{"formula": "wurtzite InN", "xc": "AM05", "cell volume per atom [Å3/atom]": 15.9, "measured": "volume = 15.39 Å³/atom (diffraction)"}
{"formula": "Cl4FeRb", "sg": "P4/mmm", "xc": "GGA-PBEsol", "cell volume per atom [Å3/atom]": 28.4, "measured": "Cl4FeRb (Pnma): volume = 31.08 Å³/atom (293 K, diffraction)"}
{"formula": "GaInN2", "sg": "P3m1", "case": "+2% biaxial strain in the (10-10) plane", "xc": "DFT-LDA", "cell volume per atom [Å3/atom]": 13.5}
{"formula": "As3Ga3In2P2", "sg": "Imm2", "case": "-3% uniaxial strain along [001]", "xc": "GGA-PBEsol", "cell volume per atom [Å3/atom]": 23.5}
{"formula": "hexagonal O3W", "sg": "P6/mmm", "xc": "DFT-LDA", "cell volume per atom [Å3/atom]": 14.7, "measured": "volume = 14.99 Å³/atom (diffraction)"}
{"formula": "Co4NiPtCu2", "sg": "P2/m", "xc": "PET-OMat-S (machine-learned potential)", "cell volume per atom [Å3/atom]": 11.8}
{"formula": "hcp Cr", "xc": "GGA-PBEsol", "cell volume per atom [Å3/atom]": 11.5, "measured": "Cr (Im-3m): volume = 11.99 Å³/atom (diffraction)"}
{"formula": "MgTi", "sg": "P4/mmm", "xc": "GGA-PBEsol", "cell volume per atom [Å3/atom]": 18.8}
{"formula": "Ga3N4Sc", "sg": "P-6m2", "xc": "GGA-PBE", "cell volume per atom [Å3/atom]": 11.9}
{"formula": "Cd4As2S", "sg": "P3m1", "case": "-3% biaxial strain in the (0001) plane", "xc": "MACE-MPA-0 (machine-learned potential)", "cell volume per atom [Å3/atom]": 29.3}
{"formula": "PdNi3GeSi3", "sg": "Pm", "case": "+1% biaxial strain in the (100) plane", "xc": "r²SCAN", "cell volume per atom [Å3/atom]": 13.2}
{"formula": "SeTe3W2", "sg": "P3m1", "case": "-1.6% biaxial strain in the (0001) plane", "xc": "SevenNet-l3i5+D3(BJ) (machine-learned potential)", "cell volume per atom [Å3/atom]": 22.8}
{"formula": "BiO3Sc", "sg": "P4mm", "case": "at 8 GPa", "xc": "DFT-LDA", "cell volume per atom [Å3/atom]": 12.7, "measured": "BiO3Sc (C2) at ambient pressure: volume = 13.73 Å³/atom (diffraction)"}
{"formula": "Mo2S3Te", "sg": "P3m1", "case": "-3% biaxial strain in the (0001) plane", "xc": "r2SCAN+D3(BJ)", "cell volume per atom [Å3/atom]": 18.6}
{"formula": "In2GaAl3P6", "sg": "Cm", "case": "+1% uniaxial strain along [010]", "xc": "GGA-PBEsol", "cell volume per atom [Å3/atom]": 22.0}
{"formula": "SiGe", "sg": "P-3m1", "xc": "PET-MAD-S 1.6 (machine-learned potential)", "cell volume per atom [Å3/atom]": 21.4}
{"formula": "MgCuZn", "sg": "Imma", "xc": "PET-MAD-S 1.6 (machine-learned potential)", "cell volume per atom [Å3/atom]": 14.8}
{"formula": "CClLaN2", "sg": "P21/m", "case": "+1.5% biaxial strain in the (001) plane", "xc": "PET-OMAD-S (machine-learned potential)", "cell volume per atom [Å3/atom]": 16.2, "measured": "unstrained CClLaN2 (P21/m): volume = 15.92 Å³/atom (diffraction)"}
{"formula": "CoCu2Ni", "sg": "Pmm2", "case": "+1.5% uniaxial strain along [001]", "xc": "EAM (force field)", "cell volume per atom [Å3/atom]": 11.6}
{"formula": "CuTe2Zn", "sg": "Pmc21", "xc": "GGA-PBE", "cell volume per atom [Å3/atom]": 27.3}
{"formula": "CdMg2O4Zn", "sg": "P-4m2", "case": "-1% uniaxial strain along [110]", "xc": "RPBE", "cell volume per atom [Å3/atom]": 13.7}
{"formula": "GeMn3", "sg": "P63/mmc", "xc": "PET-OMat-S (machine-learned potential)", "cell volume per atom [Å3/atom]": 11.6}
{"formula": "CdHgSeTe", "sg": "R3m", "xc": "AM05", "cell volume per atom [Å3/atom]": 31.8}
{"formula": "CuMg3O4", "sg": "Pm-3m", "xc": "GGA-PBEsol", "cell volume per atom [Å3/atom]": 9.3}